Task: estimate the HSE06 result for KLiMg2Br6 (C2/c).
Answer: computed lowest direct bandgap 5.30 eV and bandgap calculated with spin–orbit coupling (SOC) 5.23 eV

Task: estimate the HSE06 result for hexagonal Ba$_{3}$PSb$_{2}$ (P$\bar{6}$2m, hexagonal).
Answer: computed lowest direct bandgap 1.27 eV, bandgap calculated with spin–orbit coupling (SOC) 0.64 eV and computed minimum vertical band gap in the presence of SOC 1.18 eV

Q: What does HSE06 give for monoclinic B$_{2}$BaCuO$_{5}$ (C2, monoclinic)?
A: The computed lowest direct bandgap is 4.27 eV.

Task: estimate the HSE06 result for rhombohedral ClLuO (R$\bar{3}$m, rhombohedral).
Answer: computed lowest direct bandgap 6.35 eV and bandgap calculated with spin–orbit coupling (SOC) 6.01 eV

Q: What does HSE06 give for Cs2UO2Cl4 (C2/m)?
A: The computed lowest direct bandgap is 4.19 eV, the bandgap calculated with spin–orbit coupling (SOC) is 3.85 eV and the computed minimum vertical band gap in the presence of SOC is 3.86 eV.

Q: What does HSE06 give for YMgNpO6 (P-31c)?
A: The computed lowest direct bandgap is 2.94 eV, the bandgap calculated with spin–orbit coupling (SOC) is 2.61 eV and the computed minimum vertical band gap in the presence of SOC is 2.61 eV.

Q: What does r2SCAN+rVV10 give for Rb2CeSnS4 (P2/m)?
A: The computed lowest direct bandgap is 0.31 eV and the bandgap calculated with spin–orbit coupling (SOC) is 0.14 eV.

Q: What does r2SCAN+rVV10 give for monoclinic KS$_{3}$TlZr (P2$_{1}$/m, monoclinic)?
A: The computed lowest direct bandgap is 1.34 eV and the bandgap calculated with spin–orbit coupling (SOC) is 1.25 eV.

Task: estimate the r2SCAN+rVV10 result for trigonal Ag$_{2}$Br$_{9}$CeK$_{3}$ (P$\bar{3}$m1, trigonal).
Answer: computed lowest direct bandgap 0.23 eV

Task: estimate the HSE06 result for monoclinic CaK$_{2}$Se$_{4}$Zr (P2/m, monoclinic).
Answer: computed lowest direct bandgap 1.52 eV and bandgap calculated with spin–orbit coupling (SOC) 1.46 eV

Q: What does GW (G0W0 from HSE06) give for trigonal ordered Hg$_{0.5}$Cd$_{0.5}$Se (P3m1, trigonal)?
A: The computed lowest direct bandgap is 0.81 eV, the Z(VBM) is 0.75 and the quasi-particle pole strength at the conduction band bottom is 0.79.

Q: What does r2SCAN give for orthorhombic NaCm(CO$_{3}$)$_{2}$ (Pmc2$_{1}$, orthorhombic)?
A: The computed lowest direct bandgap is 4.09 eV.

Task: estimate the HSE06 result for monoclinic As$_{2}$CeO$_{6}$Tl$_{2}$ (C2/m, monoclinic).
Answer: computed lowest direct bandgap 1.96 eV, bandgap calculated with spin–orbit coupling (SOC) 1.85 eV and computed minimum vertical band gap in the presence of SOC 1.85 eV

Task: estimate the GW (G0W0 from r2SCAN) result for Fe2TiO5 (C2/c).
Answer: computed lowest direct bandgap 2.73 eV, bandgap calculated with spin–orbit coupling (SOC) 2.68 eV, Z(VBM) 0.71 and quasi-particle pole strength at the conduction band bottom 0.66
Measurements on Fe2TiO5 (alloy, Cmcm) find a smallest direct gap of 2.16 eV (diffuse reflectance) and a band gap of 1.81 eV (diffuse reflectance).

Q: What does HSE06 give for monoclinic InLi$_{4}$O$_{6}$Sb (C2, monoclinic)?
A: The computed lowest direct bandgap is 5.05 eV, the bandgap calculated with spin–orbit coupling (SOC) is 4.85 eV and the computed minimum vertical band gap in the presence of SOC is 5.05 eV.

Q: What does r2SCAN give for Sr6CdSn(BO3)6 (R-3)?
A: The computed lowest direct bandgap is 4.56 eV and the bandgap calculated with spin–orbit coupling (SOC) is 4.45 eV.

Task: estimate the HSE06 result for rhombohedral Cr$_{3}$GaMn$_{2}$O$_{8}$ (R$\bar{3}$m, rhombohedral).
Answer: computed lowest direct bandgap 3.94 eV

Q: What does HSE06 give for tetragonal Ba$_{2}$Cr$_{2}$CsF$_{11}$ (I4/mmm, tetragonal)?
A: The computed lowest direct bandgap is 5.93 eV.

Q: What does HSE06 give for HfSnMoO6 (P42nm)?
A: The computed lowest direct bandgap is 1.90 eV.

Task: estimate the HSE06 result for RbCoAlCl6 (C2).
Answer: computed lowest direct bandgap 4.43 eV

Q: What does HSE06 give for trigonal O$_{8}$Rb$_{3}$ScV$_{2}$ (P$\bar{3}$m1, trigonal)?
A: The computed lowest direct bandgap is 4.83 eV and the bandgap calculated with spin–orbit coupling (SOC) is 4.71 eV.

Task: estimate the HSE06 result for RbNaCe2S4 (Imma).
Answer: computed lowest direct bandgap 2.48 eV

Q: What does HSE06 give for tetragonal Ag$_{2}$HgO$_{4}$ (I4$_{1}$/a, tetragonal)?
A: The computed lowest direct bandgap is 1.90 eV, the bandgap calculated with spin–orbit coupling (SOC) is 1.87 eV and the computed minimum vertical band gap in the presence of SOC is 1.87 eV.

Task: estimate the HSE06 result for monoclinic Cl$_{8}$CsK$_{2}$Zr (P2/m, monoclinic).
Answer: computed lowest direct bandgap 1.61 eV